Task: estimate the r2SCAN result for Cs2CuCl4 (Pnma).
Answer: volume 33.1 Å³/atom
When Cs2CuCl4 (Pnma) is measured, the volume is 32.86 Å³/atom (diffraction).

Task: estimate the BLYP result for α-TiPt.
Answer: m_spin(Ti) 0.00 μB